Task: estimate the DFT-r2SCAN result for a two-dimensional (2D) nanosheet of Ge4H.
Answer: E_vac − E_CBM 4.29 eV

Task: estimate the r2SCAN+D3(BJ) result for the t-hafnia (100) surface (8.9 Å film).
Answer: theoretical lowest direct bandgap 3.830 eV
Experimentally, bulk HfO2 (monoclinic, P21/c) has a smallest direct gap of 5.61 eV (powder, 300 K, diffuse reflectance).

Q: What does DFT-PBE give for BiSc3Se2Te4 [Pm]?
A: The enthalpy of formation is -1.05 eV atom⁻¹.

Q: What does mBJ give for SnGeSi2O8 [Pm]?
A: The electron effective mass is 0.39 m_0.

Q: What does DFT (LDA) give for the (110) surface of chalcopyrite CuGaS2 [I-42d] (9.5 Å film)?
A: The theoretical VBM–CBM gap is 1.12 eV.
In experiments on bulk CuGaS2 (chalcopyrite, I-42d), the band gap is 2.4 eV (direct).

Task: estimate the DFT (LDA) result for a neutral Al vacancy (site 2 of 4) in Al4P3As [Cm] (32-atom cell, from the pure elements) (remark: doubtful: it includes the strain energy of another functional's geometry).
Answer: E_f 5.37 eV

Task: estimate the HSE06@PBE result for the theta-aluminum oxide (001) surface (22.0 Å film).
Answer: valence band maximum below the vacuum level 7.91 eV

Q: What does DFT-r2SCAN give for In2GaB2AlAs6 [Cm]?
A: The electron effective mass is 0.31 m_0.

Q: What does DFT-HSE06 give for GeBi2Sb2Te7 [P-3m1]?
A: The theoretical width of the largest electronic gap close to EF is 0.480 eV and the theoretical electronic gap between occupied and empty levels is 0.480 eV.

Task: estimate the DFT-PBEsol result for Mo substituting for As in LuAsO4 [I41/amd] (1 in 8) (remark: doubtful).
Answer: energy of substitution -0.69 eV

Q: What does DFT-PBE give for the (001) surface of Ta3N5 [Cmcm] (10.3 Å film)?
A: The E_vac − E_CBM is 3.59 eV.

Q: What does PBE0@PBE give for Si3Ge3N8 [R3]?
A: The theoretical width of the largest electronic gap close to EF is 5.340 eV and the theoretical electronic gap between occupied and empty levels is 5.340 eV.

Q: What does DFT-PBEsol give for the neutral H_i defect in CaMg2Bi2 [P-3m1] (30-atom cell)?
A: The max. displacement of host atoms is 0.325 Å.

Q: What does DFT-PBEsol give for BaAlBTiO6 [R3] (remark: doubtful: it includes the strain energy of another functional's geometry)?
A: The enthalpy of formation is -2.88 eV atom⁻¹.

Q: What does DFT-PBEsol give for the Ga3NO3 (0001) surface [P63/m] (6.2 Å film)?
A: The average nearest-neighbor distance is 1.800 Å, the extent of the slab's atomic coordinates along the surface normal is 5.549 Å and the shortest interatomic distance is 1.759 Å.

Q: What does DFT-PBEsol give for Ta3Ge4Si2 [C222]?
A: The atomic volume is 15.4 Å^3/atom.